First-principles data

Compound; Symmetry; System; measured; Method; Remark; Highest optical phonon frequency at Γ [cm⁻¹]
BaNaZn2Ge2; P-6m2; -; -; MACE-MPA-0 (machine-learned potential); "doubtful: it relaxed to a cell whose proportions differ from the given one's by over 8%; without LO-TO splitting"; 188
Pb3In2O6 (lead indium oxide); I4/mmm, tetragonal; -; -; PBEsol; without LO-TO splitting; 581
Al3In; Pm-3m; -; -; r2SCAN; without LO-TO splitting; 260
HfSiO4; Cmmm; -; HfSiO4 (I41/amd): highest zone-centre phonon 1022 cm⁻¹ (powder, Raman spectroscopy); optB88-vdW; without LO-TO splitting; 860
HfZrO4 (HZO); P-4m2, tetragonal; under +6.75% shear between [001] and [110]; -; PBEsol; without LO-TO splitting; 660
Hf3InN4 (hafnium indium nitride); Pm-3m, cubic; -; -; PBE; without LO-TO splitting; 473
YGa2AlN4 (yttrium gallium aluminum nitride); P-42m, tetragonal; -; -; SevenNet-l3i5 (machine-learned potential); without LO-TO splitting; 690
wurtzite gallium(III) arsenide; P6_3mc, hexagonal; biaxial ε∥ = -1.5%, (0001) plane; GaAs (P63mc): highest zone-centre phonon 267 cm⁻¹ (nanostructure, Raman scattering at room temperature); PBE; without LO-TO splitting; 263
KTaO3; Pm-3m; -1% biaxial strain in the (001) plane; unstrained KTaO3 (Pm-3m): highest zone-centre phonon 546 cm⁻¹ (single crystal, 300 K, hyper-Raman scattering); r2SCAN; without LO-TO splitting; 557
CaMnSb2 (calcium manganese antimonide); I4/mmm, tetragonal; -; -; PBE; "not the ground state; without LO-TO splitting"; 200
SiGe; P-6m2, hexagonal; biaxial ε∥ = -1.6%, (0001) plane; Si0.5Ge0.5 (diamond-type random alloy, Fd-3m): highest zone-centre phonon 490 cm⁻¹ (film, 300 K, Raman scattering); r2SCAN; without LO-TO splitting; 476
Zn2SSe; P3m1; +2% biaxial strain in the (0001) plane, other dimensions held; -; Stillinger-Weber (force field); without LO-TO splitting; 429
layered α-lithium metaaluminate; -; biaxial ε∥ = +1%, (11-20) plane; -; LDA; without LO-TO splitting; 721
MgCdZnSe3; P3m1; -; -; PET-OMAD-S+D3(BJ) (machine-learned potential); without LO-TO splitting; 331
VH; Fm-3m; on the lattice of NiH; -; r2SCAN; without LO-TO splitting; 1399
Zn2SeTe; P3m1, trigonal; -; -; Stillinger-Weber (force field); without LO-TO splitting; 314
FeCo2Ni; Pmmm; -; -; PET-OMat-S (machine-learned potential); without LO-TO splitting; 265
chalcopyrite cadmium silicon arsenide; I-42d, tetragonal; biaxial ε∥ = +1.5%, (001) plane; -; PET-OMat-S+D3(BJ) (machine-learned potential); without LO-TO splitting; 384
Nb4AsP3; C2, monoclinic; -; -; PET-OMAD-S (machine-learned potential); without LO-TO splitting; 381
Na3As-type rubidium arsenide; P6_3/mmc, hexagonal; -; -; PBE; without LO-TO splitting; 94
HfSi3C4; P3m1; -; -; PET-OMAD-S (machine-learned potential); without LO-TO splitting; 892
In2AsSb; P-4m2, tetragonal; constrained to the In2PSb lattice; -; r2SCAN; without LO-TO splitting; 214
SnSiO4; Cmmm, orthorhombic; biaxial ε∥ = -3%, (100) plane; -; PBEsol; without LO-TO splitting; 898
BaCa3O4 (barium calcium oxide); C2/m, monoclinic; -; -; rigid-ion Morse (force field); without LO-TO splitting; 527
β-AgLi; Pm-3m, cubic; -; -; PBEsol+U; without LO-TO splitting; 344
trigonal Se; P3121; -; highest zone-centre phonon 237 cm⁻¹ (trigonal, A1 Raman); TPSS; without LO-TO splitting; 221
Nb2MoSi6; Immm; -; -; PET-OMat-S (machine-learned potential); without LO-TO splitting; 372
cinnabar-type mercuric selenide; -; -; HgSe (F-43m): highest zone-centre phonon 133 cm⁻¹ (90 K, Raman scattering); PBE+D3(BJ); without LO-TO splitting; 205
LiAuCuIn; F-43m; -; -; PET-OMat-S (machine-learned potential); without LO-TO splitting; 347
LiCu7O4 (lithium copper oxide); C2/m, monoclinic; -; -; MACE-MPA-0 (machine-learned potential); without LO-TO splitting; 723
PdIrGe (palladium iridium germanide); P6_3/mmc, hexagonal; -; -; MACE-MPA-0 (machine-learned potential); without LO-TO splitting; 239
Mo-Pt-Ni compound Mo2PtNi; P2/m, monoclinic; -; -; PBE; without LO-TO splitting; 229